DFT results

Crystal	Symmetry	Case	Functional	Volume [Å³ per atom]	experimental value
orthorhombic Mg$_{2}$Ge	Pnma, No. 62	+1.6% biaxial strain in the (001) plane	CHGNet 0.3.0 (machine-learned potential)	20.8	-
trigonal IrLaSbO$_{6}$	P312, No. 149	-4.5% biaxial strain in the (0001) plane	MS-B86bl	13.7	-
cubic PdCoV$_{6}$	Pm$\bar{3}$, No. 200	-	SevenNet-l3i5 (machine-learned potential)	13.1	-
monoclinic In$_{2}$Y$_{4}$O	P2$_{1}$/m, No. 11	-2% biaxial strain in the (001) plane	PBEsol	24.8	-
rhombohedral MgGeN$_{2}$	R$\bar{3}$m, No. 166	-	PET-OMat-S+D3(BJ) (machine-learned potential)	9.4	-
CaIn2PbCl6	R3	-	r2SCAN	31.9	-
triclinic C$_{9}$H$_{8}$BrNO	P$\bar{1}$, No. 2	at 6 GPa	rVV10	8.2	C9H8BrNO (P-1) at ambient pressure: volume = 10.67 Å³/atom (298 K, diffraction)
tetragonal TlCuSe$_{2}$	P$\bar{4}$m2, No. 115	-	MACE-MPA-0 (machine-learned potential)	26.6	TlCuSe2 (I-42d): volume = 24.81 Å³/atom (diffraction)
SrRuO3	Pnma	-	PBEsol	11.9	volume = 12.08 Å³/atom (diffraction)
orthorhombic SnZn$_{2}$PbSe$_{4}$	Pmmm, No. 47	-	PET-OMat-S (machine-learned potential)	24.5	-
IrSn4	P3121	-	PET-OMat-S (machine-learned potential)	24.0	IrSn4 (I41/acd): volume = 22.66 Å³/atom (diffraction)
hexagonal Ag$_{2}$Ca	P6/mmm, No. 191	-	HSE06	24.5	Ag2Ca (Imma): volume = 23.05 Å³/atom (diffraction)
rhombohedral Si$_{7}$Ge$_{2}$Sn$_{5}$	R3m, No. 160	-	r2SCAN	25.5	-
orthorhombic C$_{2}$HCl$_{5}$	Pnma, No. 62	-	r²SCAN+D4	21.4	-
triclinic HgLi$_{2}$SiSSe$_{3}$	P1, No. 1	P1 order with 67% unlike pairs	PET-OMat-S (machine-learned potential)	24.1	-
cubic ScN	-	+0.75% biaxial strain in the (110) plane	r2SCAN	11.5	unstrained ScN (Fm-3m): volume = 11.39 Å³/atom (diffraction)